WAlO4 [Cmmm] was studied in r2SCAN, where its mean atomic volume equals 9.9 Å³/atom. When WAlO4 (C2/m) is measured, the volume is 9.78 Å³/atom (diffraction).
Within rSCAN, cyclohexaselenium (Se) (external pressure of 4.5 GPa) (remark: doubtful) is found to have an electron band mass of 0.39 m0.
Within PBEsol, Sc4NiPt2Pd [R-3m] is found to have a mean atomic volume of 16.9 Å³/atom.
Within PBEsol+DMFT, Ca2O5Ti2 [P4/mmm, No. 123] (at the lattice parameters of Sr2Ti2O5) is found to have a largest paramagnetic-state d-shell local moment at long times of 0.203 μB, a largest instantaneous d-shell moment m_inst of 1.318 μB and a quasiparticle mass enhancement of 1.320.